[r²SCAN+U] iron tetrapolyvanadate (Fe2V4O13) in C2: total magnetic moment per atom = 0.00 μB/atom
[r2SCAN] BiCaF7 in Pmmn: total magnetic moment per atom = 0.00 μB/atom
[r²SCAN+rVV10] Mn2Ba3O5Br in P4/mmm: total magnetic moment per atom = 0.00 μB/atom
[r2SCAN] LaCd2O2(AsO4) in Cmc21: total magnetic moment per atom = 0.00 μB/atom
[r2SCAN] barium cerate (BaCeO3) in Pnma: total magnetic moment per atom = 0.00 μB/atom
[PBE] Be3EuO4 in P-62c: total magnetic moment per atom = 0.88 μB/atom
[r2SCAN] BiRh3Mg2 in Immm: total magnetic moment per atom = 0.00 μB/atom
[r²SCAN+U] sodium ferrite (NaFeO2) in Pmc21: total magnetic moment per atom = 0.00 μB/atom; vs experiment: NaFeO2 (R-3m): saturation moment per atom = 1.25 μB (in a saturating field, pulsed-field magnetization to 25 T)
[PBE] SmRhGe in Pnma (remark: 4f moments left out): total magnetic moment per atom = 0.00 μB/atom
[r²SCAN+rVV10] Fe2OCl4·4H2O in P-42m: total magnetic moment per atom = 0.00 μB/atom
[r2SCAN] CoCdO3 in Pnma (remark: the magnetic order is undecided): total magnetic moment per atom = 0.00 μB/atom
[r²SCAN+U] VAlCsF6 in Imma (remark: the magnetic order is undecided): total magnetic moment per atom = 0.33 μB/atom